## TiNbC<sub>2</sub> in P4/mmm
r2SCAN results
density of states within about 0.2 eV of the Fermi energy: 0.301 states/eV per atom
Fermi velocity averaged over the Fermi surface: 6.820 10⁵ m/s

## wurtzite GaN in P63mc
PBE results
remark: without LO-TO splitting
maximum zone-center phonon frequency (no LO-TO splitting): 654 1/cm
measured: highest zone-centre phonon 692 cm⁻¹ (300 K, inelastic x-ray scattering)

## wurtzite MgO, +2% (10-10) biaxial strain
PET-OMAD-S (machine-learned potential) results
strain energy: 4.252 meV/atom
⟨σ<sub>∥</sub>⟩ (tension positive): 2.937 GPa

## CdZn<sub>4</sub>SSe<sub>4</sub> in R3m
PET-OMAD-S (machine-learned potential) results
incompressibility: 61 GPa

## PbFCl-type ZrOS
GW (G₀W₀@PBE) results
calculated bandgap: 1.80 eV

## Tb<sub>2</sub>BiO<sub>2</sub> in I4/mmm, -1.5% (100) biaxial strain
WC results
density of states within about 0.2 eV of the Fermi energy: 2.343 states/eV per atom
near-E<sub>F</sub> spin polarization: -94.45 %
maximum atom-resolved spin moment: 5.854 Bohr magnetons

## ordered Si<sub>0.5</sub>Ge<sub>0.5</sub>O<sub>2</sub> in Cmmm
HSE06 results
calculated minimum vertical band gap: 4.701 eV

## Sc<sub>2</sub>InN<sub>3</sub> in Immm, +2.4% (001) biaxial strain
PBEsol results
strain energy: 16.98 meV/atom
⟨σ<sub>∥</sub>⟩ (tension positive): 9.640 GPa